We ran LDA on PbCdTe2 in R-3m (-1.5% biaxial strain in the (0001) plane) and found that its atomic volume is 29.2 A^3/atom.

When HfMo2N3 in C2/m (-0.8% uniaxial strain along [010]) is calculated with GGA-PBE, the calculated bandgap energy is 0.00 eV.

We ran r²SCAN on Na3Tl3CoO4 in P63mc and found that its magnetic moment per atom is 0.27 μB/atom.

We ran GGA-PBEsol on YSc2InN4 in R-3m (-1.2% uniaxial strain along [0001]) and found that its me* is 0.38 m_e.

We ran GGA-PBEsol on RhCo3 in P-6m2 and found that its unit-cell parameter a is 2.550 Å, its cell parameter along the c axis is 8.029 Å, its D_calc is 10.27 g/cm^3, its average nearest-neighbor distance is 2.455 Å, its shortest Rh–neighbor distance in the first coordination shell is 2.550 Å and its longest Rh–X distance (X = first-shell neighbor) is 2.557 Å.

When Sc5In2N7 in I4/mmm (+2% biaxial strain in the (110) plane, other dimensions held) is calculated with GGA-PBE (remark: doubtful: the gap is so narrow that the bands may be inverted), the orientationally averaged effective hole mass (harmonic average) is 0.380 m_e.

When Cs4HfZrI12 in R-3m is calculated with GGA-PBEsol, the atomic volume is 42.6 A^3/atom.

When ScAlN2 in P4/mmm (+1.5% shear strain between [100] and [001]) is calculated with SevenNet-0 (machine-learned potential), the strain energy is 1.071 meV per atom and the stress in shear is 2.261 GPa.

When cubic ZnS is calculated with r²SCAN, the atomic volume is 19.5 A^3/atom. Experiment gives it a volume of 19.84 Å³/atom (diffraction).

We ran SevenNet-0 (machine-learned potential) on Ba3ZrTi2O9 in Pmm2 and found that its atomic volume is 14.2 A^3/atom.

We ran GGA-PBE on BaMn2Sb2 in I4/mmm (+2.4% uniaxial strain along [110], other dimensions held) (remark: not the ground state) and found that its electronic density of states near the Fermi level (within about 0.2 eV) is 0.821 states/eV per atom, its degree of spin polarisation around EF is -39.58 % and its maximum spin magnetic moment on a single atom is 4.141 μB. Experiment gives BaMn2Sb2 (I4/mmm) an ordered moment of 3.83 μB (for Mn, at 6 K, by neutron diffraction, on a single crystal).

We ran MACE-MPA-0 (machine-learned potential) on Ba2SbNbO6 in P4/mmm and found that its E_f is -2.54 eV per atom.

When TaSbO5 in P2/m is calculated with r²SCAN, the E_f is -2.27 eV per atom.

When AuCu2 in I4/mmm (-1% uniaxial strain along [110]) is calculated with EAM (force field), the atomic volume is 13.4 A^3/atom.

When CoPd3 in P4/mmm (at 4 GPa) is calculated with EAM (force field), the atomic volume is 13.8 A^3/atom.

We ran GGA-PBE on HfZrTi2N4 in Cm (-1.5% uniaxial strain along [010]) and found that its electronic density of states near the Fermi level (within about 0.2 eV) is 0.383 states/eV per atom.

When MgO in Fm-3m (+2% biaxial strain in the (001) plane) is calculated with GGA-PBEsol, the atomic volume is 9.6 A^3/atom. Measurements on unstrained MgO (Fm-3m) find a volume of 9.44 Å³/atom (diffraction).

When GaB2Sb2P in Amm2 is calculated with r2SCAN+rVV10, the E_f is 0.62 eV per atom.

We ran MACE-MPA-0 (machine-learned potential) on Ag3Pd3Sn2 in Pm (remark: doubtful: it relaxed to a cell whose proportions differ from the given one's by over 8%) and found that its atomic volume is 17.8 A^3/atom.

When TaP in P-6m2 is calculated with r²SCAN (remark: without LO-TO splitting), the highest optical phonon frequency at Γ is 366 cm^-1. As measured, TaP (non-centrosymmetric body-centred tetragonal (NbAs type), I41md) has a highest zone-centre phonon of 410.9 cm⁻¹ (single crystal, 300 K, polarized micro-Raman).

We ran HSEsol on a sheet of ZrSnS4 and found that its calculated bandgap energy is 1.01 eV.

We ran GLLB-SC on Al2O3 in R3m (+1.2% uniaxial strain along [0001]) and found that its me* is 0.41 m_e.

When RuIr in P-6m2 is calculated with r²SCAN, the calculated bandgap energy is 0.00 eV.

We ran PW91 on RuPtPdNi in Pmmm (+3% shear strain between [001] and [010]) and found that its electronic density of states near the Fermi level (within about 0.2 eV) is 1.639 states/eV per atom, its strain energy is 4.736 meV per atom and its stress in shear is 3.619 GPa.

When LiScO2 in I41/amd is calculated with LDA, the calculated bandgap energy is 3.82 eV.

We ran GGA-PBE on Zr3GeO8 in Immm (-2% uniaxial strain along [010]) and found that its longest Zr–X distance (X = first-shell neighbor) is 2.148 Å and its strain averaged over the two transverse directions is 0.252 %.

We ran LAK on NiGe in F-43m (remark: doubtful: it includes the strain energy of another functional's geometry) and found that its E_f is 0.43 eV per atom.

When ordered Hg0.5Zn0.5S in P3m1 (-1% biaxial strain in the (11-20) plane) is calculated with PET-OMat-S (machine-learned potential), the strain energy is 1.410 meV per atom and the mean in-plane stress (negative in compression) is -0.960 GPa.

We ran r²SCAN on rock-salt KF (+2.4% biaxial strain in the (001) plane, other dimensions held) and found that its calculated direct band gap is 6.636 eV. When unstrained KF (Fm-3m) is measured, the band gap is 11.0 eV.

When RuFe3Si4 in R3 (+1% biaxial strain in the (0001) plane) is calculated with PET-OMat-S (machine-learned potential), the strain energy is 2.975 meV per atom and the mean in-plane stress (negative in compression) is 4.035 GPa.

When GeSi6C7 in R3m (on the lattice of SnSi6C7) is calculated with GGA-PBE, the me* is 0.41 m_e.

When TiTa5Al2C4 in P3m1 (-2.4% uniaxial strain along [11-20]) is calculated with LDA, the unit-cell parameter a is 3.065 Å, the cell parameter along the c axis is 18.93 Å, the D_calc is 11.54 g/cm^3, the average nearest-neighbor distance is 2.249 Å, the shortest Ti–neighbor distance in the first coordination shell is 2.064 Å and the longest Ti–X distance (X = first-shell neighbor) is 2.084 Å.